SOGGA gives the neutral point defect V_Sr in SrRh2Sn2 (No. 129) (30-atom cell) a density of states within about 0.4 eV of the Fermi energy of 0.560 states/eV per atom.

DFT-PBEsol gives the point defect Ni_Ca in Ca2Ta2O7 (No. 227) (1 in 8) a unit-cell parameter a of 10.38 Å, an average distance from the impurity site to the 2 nearest atoms of 1.855 Å and a ΔV/V (per-atom volumes) of -0.709 %.

PET-OMat-S (machine-learned potential) predicts that Ru2Ge3 (No. 139) has a mean atomic volume of 14.9 Å³/atom. Measurements on Ru2Ge3 (Pbcn) find a volume of 14.68 Å³/atom (diffraction).

PET-OMat-S (machine-learned potential) predicts that HfTiNi2 (No. 166) has a bulk elastic modulus of 136 GPa.

DFT-HSE06 gives the point defect Cr_V in TiVO4 (No. 29) (25% Cr) (remark: doubtful: the cells may differ in a second way, such as a distortion that only some of them made, so their differences needn't come from the stated change) a unit-cell parameter a of 5.089 Å, a b-axis lattice constant of 5.404 Å, a c-axis length of 9.103 Å, an average distance from the impurity site to the 6 nearest atoms of 1.970 Å and a ΔV/V (per-atom volumes) of 0.395 %.

HISS gives YHf2Zr3N6 (No. 12) a density of states within about 0.4 eV of the Fermi energy of 0.249 states/eV per atom.

DFT-r2SCAN gives the point defect Pt_Ir in IrNi2 (No. 139) (20% Pt) a density of states within about 0.4 eV of the Fermi energy of 1.120 states/eV per atom and a spin polarization ratio near the Fermi energy of -45.33 %.

r2SCAN+SOC predicts that GaAl4P2As3 (No. 160) has an E_f of -0.63 eV/atom.

DFT (LDA) gives a 2D sheet of CaSb2F12 (No. 5) (2 layers) an ionisation energy of 10.97 eV.

DFT-PBEsol gives the neutral point defect Au_i in Y2Au2Sn (No. 136) (40-atom cell, from the pure elements) a formation enthalpy of 0.31 eV.

DFT-PBEsol gives the (110) face of NiCuTe (No. 216) (6.1 Å film) an average nearest-neighbor distance of 2.412 Å, a film thickness t from the outermost nuclear positions of 4.466 Å and a shortest interatomic contact of 2.352 Å.

DFT-PBEsol predicts that the point defect Te_S (2-fold site) in PdGeS2Se (No. 12) (1 in 12) (remark: doubtful: it includes the strain energy of another functional's geometry) has a substitution energy E_sub of 0.67 eV.

DFT-PBEsol gives the point defect Ge_Cu (site 2 of 2) in BaCu3O4 (No. 65) (1 in 12) (remark: doubtful: the moment doesn't fit the electron count, so bands are partly filled on this k-mesh) a density of states within about 0.4 eV of the Fermi energy of 0.289 states/eV per atom, a spin polarization ratio near the Fermi energy of -4.10 %, a net spin magnetization integrated over the cell of 2.012 μ_B and a largest atomic spin magnetic moment of 0.413 μ_B.

SevenNet-0 (machine-learned potential) gives UAu2Al2 (No. 67) (remark: not the ground state) a mean atomic volume of 20.0 Å³/atom.

DFT-PBEsol predicts that the (110) face of BaAgAlH6 (No. 216) (10.8 Å film) has an electron affinity χ of 3.84 eV.

DFT-r2SCAN predicts that MgZnGeSi2O8 (No. 8) (remark: doubtful) has a harmonic average of the effective mass of holes over crystal directions of 2.172 m_0.